Computed values

Formula	Space group	System	Method	Result	experiment
CaMgLaPt2	F222	-	SCAN+rVV10	calculated band-gap energy 0.00 eV	-
monoclinic pentavanadium octasulfide (V₅S₈)	C2/m	-	r2SCAN	largest single-site spin moment (m_max) 1.952 μB	ordered moment = 1.5 μB (for V, neutron diffraction)
tetragonal YCu₄	I4/mmm	-	PET-OMAD-S (machine-learned potential)	mean atomic volume 14.9 Å³/atom	-
SrRhNiGa2	I-4m2	(100) surface, 8.2 Å film	r2SCAN	average nearest-neighbor distance ⟨d_NN⟩ 2.520 Å; height difference between the highest and lowest nuclei in the film 6.674 Å; shortest nearest-neighbor distance 2.331 Å	-